DFT results

With GFN1-xTB (tight binding), we obtain for C4Ge3Si3 in Imm2 a cell volume per atom of 14.6 Å3/atom.
Calculations on LiSr2O6I in R-3 with PBEsol+D3(BJ) yield a lowest zone-center optical phonon frequency (negative if imaginary) of 35.00 cm^-1, an average high-frequency dielectric constant of 3.718, a long-wavelength index of refraction (isotropic average) of 1.928 and a birefringence (ne − no) of -0.005.
With PET-OMat-S (machine-learned potential), we obtain for AgAsLi₂ in No. 194 a formation energy from the elements of -0.50 eV per atom.
With SevenNet-l3i5 (machine-learned potential), we obtain for CuF₂Na in No. 166 (remark: without LO-TO splitting) a highest-frequency Γ mode without LO–TO splitting of 509 cm^-1.
Calculations on tetragonal HfO₂ (+2.4% equibiaxial strain in (100)) with revTPSS yield a cell volume per atom of 11.3 Å3/atom. In experiments on unstrained HfO2 (P21/c), the volume is 11.53 Å³/atom (diffraction).
Calculations on BiO₂Y₂ in No. 139 (+2.4% equibiaxial strain in (100)) with DFT (r2SCAN) yield a c of 13.81 Å, a calculated density of 6.703 g/cc, a mean nearest-neighbour (NN) spacing of 2.492 Å, a d_min(Y–first shell) of 2.214 Å, a maximum first-shell bond length around yttrium of 2.253 Å and an ε⊥ (normal to the (100) plane) of -2.007 %. Experimentally, unstrained BiO2Y2 (I4/mmm) has c = 13.25 Å (powder).
Calculations on ordered CeMnSi₀.₂₅Ge₀.₇₅ in No. 107 (pressure: 20 GPa) with DFT-PBEsol (remark: without LO-TO splitting) yield a highest-frequency Γ mode without LO–TO splitting of 423 cm^-1.
Calculations on Ga₃Ir₂Ti₃ in No. 189 with MACE-MPA-0 (machine-learned potential) yield a cell volume per atom of 15.7 Å3/atom.
Calculations on MgNZr₃ in No. 47 (-2.4% [100] uniaxial strain) with PET-OMAD-S (machine-learned potential) yield a cell volume per atom of 18.2 Å3/atom.
Calculations on InOSc₃ in No. 221 with DFT-PBEsol yield a DOS near EF (about ±0.2 eV) of 0.634 states/eV per atom, a Voigt–Reuss–Hill shear modulus of 70.37 GPa, a Young's modulus E in the Hill approximation of 173.5 GPa, an elastic constant C11 of 196.7 GPa, an elastic constant C12 of 63.90 GPa and an elastic constant C44 of 73.17 GPa.
Calculations on 10H-ZnS in P63mc with r2SCAN+D3(BJ)-ATM yield a cell volume per atom of 19.4 Å3/atom. In the lab, it shows a volume of 19.76 Å³/atom (10-layer polytype, diffraction).
Calculations on HfN₂Zn in No. 122 with DFT-PBEsol yield a Voigt–Reuss–Hill shear modulus of 47.41 GPa, a Young's modulus E in the Hill approximation of 128.9 GPa, an elastic constant C11 of 179.5 GPa, an elastic constant C12 of 131.7 GPa and an elastic constant C13 of 136.8 GPa.
Calculations on GaInSSe₂TeZn in No. 1 with DFT-PBEsol yield a cell volume per atom of 26.1 Å3/atom.
With TASK, we obtain for ordered Ta₄Al₀.₅Ga₀.₅Ge in No. 89 (-1.2% equibiaxial strain in (001)) a DOS near EF (about ±0.4 eV) of 0.485 states/eV per atom.
With DFT-PBEsol, we obtain for ordered Mg₀.₅Zn₀.₅O in No. 187 (pressure: 1.5 GPa) a lattice constant a of 3.464 Å, a c of 4.266 Å, a calculated density of 4.559 g/cc, a mean nearest-neighbour (NN) spacing of 2.000 Å, a d_min(O–first shell) of 2.000 Å and a maximum first-shell bond length around oxygen of 2.133 Å.
With hybrid DFT (HSE06), we obtain for Co₄CuTa in No. 216 a magnetization M of 1.04 Bohr magnetons per atom.
Calculations on CsHIRb₃Te in No. 44 with DFT-PBEsol yield a formation energy from the elements of -0.94 eV per atom.
Calculations on AuLaSiZn₂ in No. 44 with optB88-vdW yield a DOS near EF (about ±0.2 eV) of 0.357 states/eV per atom.
With DFT (r2SCAN), we obtain for ScMnAu4 in P4/mmm a computed E_gap of 0.00 eV.
Calculations on S₂SeSr₆Te₃ in No. 5 (lattice fixed to that of Ca₆SeTe₃S₂) with DFT-PBEsol yield a mean nearest-neighbour (NN) spacing of 2.928 Å and an avg. NN distance at the Sr site (6 neighbors) of 3.011 Å.
Calculations on Zr2Ru in I4/mmm with DFT-PBEsol yield a formation energy from the elements of -0.41 eV per atom.
With r2SCAN+D3(BJ), we obtain for HfSSe in No. 31 a formation energy from the elements of -1.72 eV per atom.
With DFT-PBEsol, we obtain for CNTaW in No. 6 (remark: doubtful) a ρ(300 K) of 28.5 uOhm cm.
Calculations on InO₂Sc in No. 194 with DFT (r2SCAN) (remark: without LO-TO splitting) yield a highest-frequency Γ mode without LO–TO splitting of 582 cm^-1.
Calculations on AgLuSe₃Sr in No. 63 with PBE0 yield a computed Eg^dir of 3.081 eV.
With DFT (r2SCAN), we obtain for CdMg3S3Se in R3m (remark: without LO-TO splitting) a highest-frequency Γ mode without LO–TO splitting of 383 cm^-1.
Calculations on AlCd₂LiO₄ in No. 121 with r2SCAN+D3(BJ)-ATM yield a computed E_gap of 1.90 eV.
Calculations on PtTa in No. 51 (-1% [001] uniaxial strain) with hybrid DFT (HSE06) yield a DOS near EF (about ±0.2 eV) of 0.624 states/eV per atom, a mean carrier speed at the Fermi energy of 4.693 10⁵ m/s, an E_strain of 2.114 meV per atom and a uniaxial stress (tension positive) of -4.051 GPa.
Calculations on ScAgSnS3 in Cmc21 with r2SCAN+rVV10 yield a directional harmonic mean hole mass ⟨1/mh*⟩⁻¹ of 0.692 mₑ.
With DFT-PBEsol, we obtain for WHfSi2 in Imm2 a formation energy from the elements of -0.28 eV per atom.
Calculations on La2YSc in Pmmm with AM05 (remark: doubtful: it relaxed to a cell whose proportions differ from the given one's by over 8%) yield a formation energy from the elements of 0.04 eV per atom.
With RPA@r2SCAN, we obtain for H₆InRuTl in No. 149 (remark: doubtful: it includes the strain energy of another functional's geometry) a formation energy from the elements of 0.12 eV per atom.